Calculated properties

formula; space group; theory; remark; heat of formation [eV atom⁻¹]; measured
Ca2AgZn2; Immm, No. 71; PBEsol; -; -0.27; -
ordered TiPtS1.5Se2.5; Pm, No. 6; optB86b-vdW; doubtful: it includes the strain energy of another functional's geometry; -0.81; -
delafossite copper gallium oxide; R-3m, No. 166; RPA@r2SCAN; -; -1.58; -
ordered Mg0.5Zn0.5InF3; Fm-3m, No. 225; r2SCAN; -; -2.59; -
Zn3S2Se; Immm; HSE06; -; -0.61; -
BaCaN4; C2; r2SCAN; -; -0.61; -
Sr2AgGa; Fm-3m, No. 225; MACE-MPA-0 (machine-learned potential); -; -0.31; -
ZrHf2Se4Te2; P3m1, No. 156; HSE06+D3(BJ); -; -1.35; -
LiCaSeCl; R3m, No. 160; r2SCAN; -; -1.93; -
HgZn5S3Se3; P3m1, No. 156; LDA; -; -0.67; -
Ce2O2S; P-3m1; SOGGA; -; -3.02; formation enthalpy -1696.6 kJ/mol, or -3.5168 eV/atom (hexagonal, 298 K)
ordered Mg0.5Hg0.5I; P63/mmc, No. 194; vdW-DF3-opt2; -; -0.97; -
NbWMoC3; Cm; HSE06; doubtful: it includes the strain energy of another functional's geometry; -0.18; -
Ta2WAl9; Fmmm, No. 69; LDA; doubtful: it includes the strain energy of another functional's geometry; -0.25; -
SbPSe; Immm, No. 71; r2SCAN; -; 0.22; -
CuSnAsTe; R3m, No. 160; vdW-DF-cx; doubtful: it includes the strain energy of another functional's geometry; -0.05; -
In2PBi; I-42d, No. 122; PBEsol; -; -0.04; -
ZrSiO4 (zirconium silicate); P63mc, No. 186; r2SCAN; -; -3.25; ZrSiO4 (zircon, I41/amd): formation enthalpy -2033.4 kJ/mol, or -3.5125 eV/atom (298 K)
Sc5YN6; P-3m1, No. 164; r2SCAN; -; -2.15; -
Co3InN; Pm-3m; PBEsol; -; -0.13; -
wurtzite magnesium telluride; -; PBEsol; -; -0.82; formation enthalpy -208 kJ/mol (powder, tabulated experimental enthalpy)
CsInSe; Cmcm; PBEsol; -; -0.79; -
GaAl5P5As; Cm, No. 8; r2SCAN; -; -0.69; -
La3Ga2; I4/mmm; LDA; -; -0.41; -
TaZrC2; R3m, No. 160; RPA@r2SCAN; doubtful: it includes the strain energy of another functional's geometry; -0.63; -
Sc4InGeC2; P-6m2, No. 187; PBEsol; -; -0.65; -
LuScN2; R3m; PBEsol; -; -1.98; -
La2PdPtIn2Ga4; C222, No. 21; r2SCAN+D3(BJ); -; -0.76; -
Nb4Rh4BiSb3; P-43m, No. 215; HSE06; -; -0.49; -
La2YScO6; P1; MACE-MPA-0 (machine-learned potential); -; -3.65; -
CuTaGe; I4/mmm; TM; doubtful: the cell isn't fully relaxed; -0.29; -
HfTa2Mo3C6; P4/mmm; HSE06; -; -0.31; -